Calculated properties

rutile CrO2 was studied in r²SCAN+U, where its bulk modulus B0 equals 244 GPa. Experimentally, it has a bulk modulus of 235 GPa (powder, high-pressure X-ray diffraction).
Within r²SCAN+rVV10, PSI3 (space group P21/m) is found to have a crystal density of 4.04 g/cm³, a decomposition energy ΔEd (compound minus competing phases) of 44 meV/atom and a cohesive energy of 2.26 eV per atom.